Simulation summary

At the AK13 level, tetragonal GeP4SiZn2 (space group I-4, no. 82) shows a CBM effective mass of 0.60 m₀.

According to LDA, Y3Ru2Ni (space group P4/mmm) (+1% biaxial strain in the (110) plane) has a V/N of 18.4 Å³ per atom.

At the HSE06 level, Pd3Ag2Sn (space group P2/m) shows a density of electronic states g(E) within roughly 0.4 eV on either side of the Fermi level of 0.243 states/eV per atom.

At the PBEsol level, tetragonal RuTi2Zn (space group P4/mmm, no. 123) shows a V/N of 14.5 Å³ per atom.

At the MACE-MPA-0 (machine-learned potential) level, trigonal CdIn2Ni9 (space group P-3m1, no. 164) shows a C44 of 59.14 GPa, an isotropic Poisson ratio (VRH) of 0.304, a polycrystalline longitudinal sound velocity of 5.117 km/s, a polycrystalline shear wave velocity of 2.717 km/s and a Debye temperature (elastic) of 383.9 K.

At the HSE06+BSE level, B-tantala (remark: doubtful: the reference from which the result counts may be unsound) shows a binding energy of the first direct exciton of 0.495 eV.

At the r2SCAN+D4 level, Mg2KInS4 (space group I-42m) (remark: without LO-TO splitting) shows a maximum zone-center phonon frequency (no LO-TO splitting) of 340 cm-1.

At the r2SCAN+rVV10 level, trigonal Pt4S3Se2Te3 (space group P3m1, no. 156) (remark: doubtful) shows a density of electronic states g(E) within roughly 0.4 eV on either side of the Fermi level of 0.446 states/eV per atom.

At the PBEsol level, trigonal terbium oxysulfide (space group P-3m1, no. 164) shows a density of electronic states g(E) within roughly 0.2 eV on either side of the Fermi level of 2.737 states/eV per atom, a spin polarization near E_F of -100 % and a maximum site-projected spin moment of 5.833 μB. In experiments on Tb2O2S (P-3m1), the ordered moment is 8.36 μB (for Tb, 1.5 K).

According to HSE03, tetragonal Mo2NiPtTi8 (space group I4/mmm, no. 139) (remark: doubtful: the cell and its end members may not have kept one structure) has a mixing enthalpy with respect to P4/mmm Ti4MoNi and P4/mmm Ti4MoPt of -6.436 meV per atom.

According to HSE06, tetragonal CN3Nb2Ti2 (space group P4mm, no. 99) has an E_form of -1.33 eV/atom.

According to PBEsol, cubic Ca3F3N (space group Pm-3m, no. 221) has a static ε_r of 11.8.

According to HSE06, alpha-Si3N4 (space group P31c) (+4.5% shear strain between [0001] and [11-20]) has a calculated bandgap energy of 6.02 eV. Experimentally, unstrained Si3N4 (P31c) has an optical gap of 5.6 eV (powder, diffuse reflectance edge).

At the SCAN level, orthorhombic AlB4P4Sb (space group Imm2, no. 44) (remark: doubtful: it includes the strain energy of another functional's geometry) shows an E_form of -0.17 eV/atom.

At the PET-OMAD-S (machine-learned potential) level, rhombohedral CdMgSSe (space group R3m, no. 160) (biaxial ε_∥ = -0.75%, (0001) plane) shows a strain energy of 0.738 meV per atom and an average in-plane stress (σ_xx + σ_yy)/2 (tensile > 0) of -0.647 GPa.

According to r2SCAN+D3(BJ), monoclinic Br4Cl2CsLiSn (space group C2, no. 5) (remark: doubtful) has a hole effective mass (harmonic mean over directions) of 3.545 m₀.